Computed values

hexagonal cobalt(II) selenide (CoSe) in P63/mmc, at 4 GPa; vdW-DF-C09 (remark: without LO-TO splitting); top optical phonon 224 cm⁻¹
sodium chloride (NaCl), +3% uniaxial strain along [111]; DFT (PBEsol); volume 22.2 Å³ per atom [lab value: unstrained NaCl (Fm-3m): volume 22.43 Å³/atom (diffraction)]
NbMn2 in P63/mmc; PW91; net moment 0.00 μB per atom
rhombohedral ordered Ga0.5Al0.5N in R3m, R3m order with 38% unlike pairs; SevenNet-0 (machine-learned potential); volume 11.2 Å³ per atom
orthorhombic intermetallic LiAg in Cmcm; PW91; calculated band gap 0.00 eV
tetragonal TiNbCN in P4/mmm; DFT (PBEsol); elastic constant C13 117.6 GPa; elastic constant C33 692.0 GPa; elastic constant C44 168.4 GPa
monoclinic ordered Hf0.375Ti0.625Si in Pm, +1% biaxial strain in the (001) plane; DFT (PBE) (remark: doubtful: the average over energy may be far from the value at the Fermi level itself, and can even change the other way); density of states within about 0.4 eV of the Fermi level 0.401 states/eV per atom
InGaBi2 in P-4m2; DFT (PBEsol) (remark: doubtful); density of states within about 0.2 eV of the Fermi level 0.244 states/eV per atom
tetragonal silver copper chloride (AgCuCl2) in P-4m2; PBE+D3 (remark: doubtful: it relaxed to a cell whose proportions differ from the given one's by over 8%); hole mass (harmonic mean over directions) 2.253 m_e
Hf3Ge2 in P4/mbm, -2% biaxial strain in the (110) plane; r2SCAN meta-GGA; strain normal to the (110) plane 1.508 %
demicheleite-(Cl) (bismuth sulfochloride), -1% biaxial strain in the (001) plane; PBE+D3(BJ); mean electron mass 0.70 electron masses
hexagonal Cd3B2Pb3C2 in P-6m2, at 12 GPa; revPBE; calculated band gap 0.00 eV